A (101) slab of LaRhAsF [P4/nmm, #129] (3.6 Å film) was studied in PBEsol+DMFT, where its largest lasting moment of a d shell in the paramagnet equals 0.000 μB and its largest instantaneous moment of a d shell equals 1.182 μB.
A (010) slab of Fe4Co [Fmmm, #69] (4.0 Å film) was studied in MEAM (force field), where its surface energy equals 2.30 J/m2.
The (11-20) surface of Pb4CdS3Se2 [R3m] (4.2 Å film) was studied in LDA (remark: doubtful: it includes the strain energy of another functional's geometry), where its surface energy equals 0.32 J/m2.
Measurements on Sn2TiO4 (P42/mbc) find an optical gap of 1.5 eV (roughly, the onset of the photovoltage, at an unstated temperature, by surface photovoltage spectroscopy, on a powder). Within HSEsol, Mg substituting for Sn (Mg_Sn) in Sn2TiO4 [P42/mbc, #135] (1 in 8) is found to have a calculated widest gap near the Fermi level of 2.005 eV and a calculated gap between filled and empty levels of 2.005 eV.
TiPt5P [P4/mmm, #123] was studied in BEEF-vdW, where its density of states within about 0.4 eV of the Fermi level equals 0.645 states/eV per atom.
Zn4S2SeTe [I-4, #82] was studied in HSE06, where its lattice constant a equals 5.679 Å and its lattice constant c equals 11.31 Å.
In the lab, YNbO4 (monoclinic fergusonite, C2/c) shows a band gap of 4.55 eV (powder, UV-vis diffuse reflectance). Within HSE06, YNbO4 [P2/c, #13] is found to have a calculated band gap of 4.96 eV.
Within r2SCAN+D3(BJ), Nb6CS7 [Pm, #6] (far pair) is found to have a calculated gap between filled and empty levels of 0.000 eV.